Calculated properties

IrRhSr [No. 74] was studied in PBEsol+DMFT, where its maximum long-time d-shell magnetic moment in the paramagnetic phase equals 0.120 μB, its largest instantaneous d-shell magnetic moment equals 1.161 μB and its mass enhancement m*/m equals 1.114.
Ba$_2$LaO$_6$Zr [No. 12] (-1.6% uniaxial strain along [010]) was studied in r2SCAN, where its mean density of states in a window of roughly ±0.2 eV centred on E$_F$ equals 1.027 states/eV per atom, its energy relative to the unstrained structure equals 1.660 meV per atom and its tension-positive uniaxial stress equals -2.087 GPa.
Within r2SCAN, GeLi$_2$S$_2$Se$_2$Sr [No. 5] (+2% biaxial strain in the (001) plane) is found to have a computed E$_g$^dir of 2.021 eV.
BaZnO2 [Cmcm] was studied in HSE06, where its formation energy per atom equals -2.1 eV per atom.
Within r2SCAN, F$_6$MnTl [No. 148] (on the lattice of TlCoF6) (remark: doubtful: the run may have ended in a false, metastable or unconverged electronic or spin state) is found to have a lowest zone-center optical phonon frequency (negative if imaginary) of 87.91 cm-1.
Within SevenNet-0 (machine-learned potential), CuHfMoZr [No. 99] (remark: doubtful: it relaxed to a cell whose proportions differ from the given one's by over 8%) is found to have a lowest zone-center optical phonon frequency (negative if imaginary) of 68.14 cm-1.
Within r2SCAN, Hf$_5$In [No. 123] is found to have an average volume per atom of 22 Å^3/atom.
Within HSE06, Be$_4$CdTe$_5$ [No. 119] (remark: without LO-TO splitting) is found to have an ω$_{max}$(Γ) of 522 cm-1.
Ag2In2SeSTe2 [P1] was studied in LDA+SOC, where its computed bandgap equals 0.0 eV.
Within LDA, AgS$_4$Sn$_2$Y [No. 10] (-2% uniaxial strain along [001]) is found to have an average volume per atom of 22 Å^3/atom.
Within HSE06, beta-ZrSi [Cmcm] (remark: doubtful) is found to have an avg. Fermi velocity v$_F$ of 5.728 10⁵ m/s.
Within HSEsol, TiV4W [F-43m] (-1% biaxial strain in the (001) plane) is found to have an average volume per atom of 14 Å^3/atom.
LaAuZn2Ga [I4mm] was studied in vdW-DF3-opt1, where its mean density of states in a window of roughly ±0.2 eV centred on E$_F$ equals 0.508 states/eV per atom.
Mg$_2$PbS$_3$ [No. 164] (-1% biaxial strain in the (0001) plane) was studied in PBEsol (remark: without LO-TO splitting), where its ω$_{max}$(Γ) equals 350 cm-1.
Within PBEsol, NbNiSi [No. 139] is found to have a mean density of states in a window of roughly ±0.2 eV centred on E$_F$ of 0.651 states/eV per atom, a shear modulus (VRH average) of 124.2 GPa, a VRH Young's modulus of 313.3 GPa, a C$_{11}$ of 338.4 GPa, a C$_{12}$ of 162.6 GPa and a C$_{13}$ of 138.4 GPa.
BaLi$_2$P$_2$ [No. 139] was studied in HSE06, where its computed bandgap equals 0.8 eV.
ScMnPb [P63/mmc] was studied in PBEsol, where its mean density of states in a window of roughly ±0.2 eV centred on E$_F$ equals 0.834 states/eV per atom, its spin polarization near E$_F$ equals -53.88 % and its highest spin moment of any atom equals 3.159 μB.
Within PBEsol, HfO$_6$Pb$_2$Zr [No. 146] (remark: doubtful: two programs disagree under PBEsol) is found to have an optical anisotropy Δn (n$_e$ − n$_o$) of -0.104.
Within PBEsol, thallium lead iodide (TlPbI$_3$) [No. 148] is found to have a static relative permittivity of 15. In the lab, TlPbI3 (CaIrO3 type, Cmcm) shows a static permittivity of 35 (single crystal).
Within HISS, Ni$_6$TaTl [No. 123] is found to have a computed bandgap of 0.0 eV.
zinc-blende aluminum phosphide [No. 216] (-0.8% biaxial strain in the (111) plane) was studied in LDA, where its computed E$_g$^dir equals 3.264 eV. In the lab, unstrained AlP (F-43m) shows a smallest direct gap of 3.62 eV (experimental value from Madelung's handbook).
1T-titanium ditelluride [No. 164] was studied in vdW-DF2, where its mean density of states in a window of roughly ±0.2 eV centred on E$_F$ equals 0.570 states/eV per atom and its avg. Fermi velocity v$_F$ equals 2.690 10⁵ m/s.
Within PBEsol, Cr2Mn3Al [P4/mmm] (at 20 GPa) is found to have an average volume per atom of 10 Å^3/atom.
Within r²SCAN+SOC, molybdenum mononitride (MoN) [No. 160] (on the lattice of TiN) is found to have a computed bandgap of 0.0 eV. In experiments on unstrained MoN (P63mc), the band gap is 0 eV (a metal, no gap).
Within HSE06, NiPtSi [No. 156] (+1.2% uniaxial strain along [1-100]) is found to have a computed bandgap of 0.0 eV. As measured, unstrained NiPtSi (P-62m) has a band gap of 0 eV (metallic, no gap).
Al7As2Sb5 [R3m] was studied in r2SCAN, where its formation energy per atom equals -0.3 eV per atom.
BiO$_4$Y [No. 15] was studied in M11-L, where its computed bandgap equals 1.1 eV.
AgCu [No. 123] was studied in N12 (remark: without LO-TO splitting), where its ω$_{max}$(Γ) equals 196 cm-1.
Cs5AuO2Se [P4/mmm] was studied in r2SCAN (remark: without LO-TO splitting), where its ω$_{max}$(Γ) equals 578 cm-1.
Mo$_3$Se$_4$Te$_2$ [No. 164] was studied in LDA, where its average volume per atom equals 21 Å^3/atom.
Within PET-OMat-S (machine-learned potential), Ba$_4$Pd$_4$SeTe$_3$ [No. 44] (+3% biaxial strain in the (010) plane) is found to have an average volume per atom of 30 Å^3/atom.
AlAsGa$_2$P$_2$ [No. 156] was studied in PBEsol (remark: without LO-TO splitting), where its ω$_{max}$(Γ) equals 434 cm-1.